Compound, Symmetry, System, Functional, Remark, Volume [Å³/atom], lab value
tetragonal MnRu5Si4, P4/mmm, -, DFT-r2SCAN, not the ground state, 12.6, -
rhombohedral IrAsF6, R-3, -, DFT-r2SCAN, -, 13.1, -
monoclinic Mo3VSe4Te4, Pm, -3% uniaxial strain along [010], rev-vdW-DF2, -, 22.6, -
triclinic C14H4Se12, P-1, -, r2SCAN+D3(BJ), -, 17.2, -
monoclinic C8H4N2, P2_1/c, at 3 GPa, rVV10, -, 9.5, "C8H4N2 (P21/c) at ambient pressure: volume = 11.77 Å³/atom (293 K, diffraction)"
cubic Ta, Pm-3n, -, OFR2, -, 18.2, Ta (P-421m): volume = 18.41 Å³/atom (diffraction)
tetragonal Fe5Ge3, I4/mcm, -, DFT-r2SCAN, -, 12.8, -
rhombohedral AlGa4NSb4, R3m, -, PET-OMAD-S (machine-learned potential), -, 24.5, -